First-principles data

HSE06 gives a neutral sulfur-site vacancy (site 8 of 8) in MgZn3S4 in P3m1 (calculated in a cell of 48 atoms) a calculated max. energy gap near E_F of 2.796 eV and a calculated highest occupied to lowest unoccupied eigenvalue gap of 2.796 eV. Measurements on Zn0.75Mg0.25S (alloy, P63mc) find a band gap of 3.95 eV (film, 300 K, optical transmission).
r2SCAN predicts that the (001) surface of Ca3Y in P4/nmm (21.5 Å film) has an average nearest-neighbor distance of 3.749 Å, a vertical distance between the film's topmost and bottommost nuclei of 18.44 Å and a smallest interatomic separation of 3.482 Å.
HSE06 predicts that a thin film exposing the (11-20) face of NiAuSnSb (film thickness ~10 Å, plane indexed on the ordered lattice, In replacing the outermost Sn atoms) has a work function Φ of 4.57 eV.
HSE06 predicts that an aluminum dopant on a gallium site (5-fold site) in LaAu4Ga3 in P4/mmm (1 out of 12) has a near-Fermi-level density of states (DOS, window half-width ≈ 0.4 eV) of 0.372 states/eV per atom.